Computed values

1. tetragonal WPt5 (P4/mmm, no. 123), at p = 8 GPa: rSCAN electronic DOS in a window of about ±0.2 eV centered on the Fermi energy 1.111 states/eV per atom
2. trigonal Hf2Sn2S7Se (P3m1, no. 156): r2SCAN+D3(BJ) a-axis lattice constant 3.664 Å, lattice parameter c 23.84 Å, calculated density 5.379 g/cm^3, average nearest-neighbor distance ⟨dNN⟩ 2.568 Å
3. orthorhombic Au2CdGeTe4 (Amm2, no. 38): DFT-r2SCAN volume 31.8 Å³/atom
4. orthorhombic Ir3B2 (Imma, no. 74), -1.5% uniaxial strain parallel to [001]: DFT-PBEsol electronic DOS in a window of about ±0.2 eV centered on the Fermi energy 0.364 states/eV per atom, strain energy Es 3.910 meV/atom, applied uniaxial stress (σ > 0 for tension) -6.958 GPa
5. orthorhombic FePt2Zn (Pmmm, no. 47), FM configuration: DFT (LDA) net magnetic moment μ 0.88 μB/atom
6. monoclinic Ti2Ge3 (C2/m, no. 12): DFT-r2SCAN heat of formation -0.39 eV per atom
7. ZrIr6Al (P4/mmm), +2% uniaxial strain along [001]: r2SCAN+SOC volume 14.9 Å³/atom
8. YPd5Al4 (P4/mmm), +1.5% uniaxial strain along [100]: DFT-r2SCAN (remark: doubtful: the k-mesh, or the interpolation on it, may be too coarse) ⟨ε⊥⟩ -0.517 %
9. hexagonal HfNi7 (P-6m2, no. 187), under +3.6% shear between [1-100] and [0001]: DFT-r2SCAN electronic DOS in a window of about ±0.2 eV centered on the Fermi energy 1.312 states/eV per atom, spin polarization near the Fermi level -71.82 %, highest spin moment of any atom 0.662 μB
10. cubic perovskite strontium tin oxide, (111)-plane biaxial strain: +1.5%: AM05 volume 13.7 Å³/atom; vs measured: unstrained SrSnO3 (Pnma): volume 13.13 Å³/atom (diffraction)
11. tetragonal TaNbRh6 (P4/mmm, no. 123): DFT-PBEsol (remark: doubtful: two programs disagree under PBEsol) refractive index n (λ = 589 nm) 4.554, imaginary part of the refractive index at 193 nm 2.272
12. rhombohedral Fe2NiB3 (R32, no. 155): PET-OMat-S (machine-learned potential) (remark: doubtful: the cell is unstable against strain in DFT) arithmetic mean of the Voigt and Reuss shear moduli 100.9 GPa, Hill-averaged Young's modulus 266.8 GPa, elastic modulus C11 300.3 GPa, elastic modulus C12 192.4 GPa, elastic modulus C13 214.6 GPa, elastic modulus C33 478.0 GPa
13. tetragonal NbW2Al (I41/amd, no. 141): optB88-vdW calculated band-gap energy 0.00 eV
14. tetragonal ZrPt5Ag2 (I4/mmm, no. 139): DFT-r2SCAN bulk elastic modulus 191 GPa
15. orthorhombic Ca2IrO4 (Cmce, no. 64), at p = 8 GPa: DFT (LDA) electronic DOS in a window of about ±0.4 eV centered on the Fermi energy 0.465 states/eV per atom
16. monoclinic CaSe2 (C2/c, no. 15): PET-OMAD-S (machine-learned potential) heat of formation -1.28 eV per atom